Computed values

We ran DFT (r2SCAN) on antiperovskite Sr$_{3}$PbO (No. 221) and found that its mean atomic volume is 28 Å³/atom. In experiments on it, the volume is 27.32 Å³/atom (diffraction).

We ran MACE-MPA-0+D3(BJ) (machine-learned potential) on Rb3Ge3Br2ClI6 (Cm) (-0.75% biaxial strain in the (001) plane) and found that its mean atomic volume is 39 Å³/atom.

We ran MACE-MPA-0 (machine-learned potential) on CsBe$_{2}$BO$_{3}$F$_{2}$ (No. 155) and found that its mean atomic volume is 15 Å³/atom. In the lab, CsBe2BO3F2 (R32) shows a volume of 13.58 Å³/atom (293 K, diffraction).

We ran DFT-PBE on WVO$_{4}$ (No. 65) (spins alternating (010) planes) and found that its mean atomic volume is 11 Å³/atom.

When Na$_{3}$Bi$_{2}$PS$_{6}$ (No. 164) is calculated with DFT-PBEsol, the mean atomic volume is 22 Å³/atom.

When La2NiO4 (I4/mmm) is calculated with DFT-PBEsol, the mean atomic volume is 14 Å³/atom. Experiment gives it a volume of 13.52 Å³/atom (diffraction).

When YRu$_{2}$P$_{2}$ (No. 139) (-1% uniaxial strain along [001]) is calculated with PET-OMat-S (machine-learned potential), the mean atomic volume is 16 Å³/atom.

We ran EAM (force field) on AlW$_{6}$ (No. 69) and found that its mean atomic volume is 16 Å³/atom.

We ran DFT-PBEsol on Ni$_{5}$AuSn$_{2}$ (No. 38) (at 5 GPa) and found that its mean atomic volume is 13 Å³/atom.

When Li$_{2}$MgSb$_{2}$O$_{7}$ (No. 139) is calculated with PET-OMAD-S+D3(BJ) (machine-learned potential), the mean atomic volume is 11 Å³/atom.

We ran DFT-PBE on ordered CdSe$_{0.25}$S$_{0.75}$ (No. 221) and found that its mean atomic volume is 22 Å³/atom.

When ordered CsBa$_{1.5}$Sr$_{1.5}$ (No. 160) (-1% uniaxial strain along [0001]) is calculated with DFT-PBE, the mean atomic volume is 66 Å³/atom.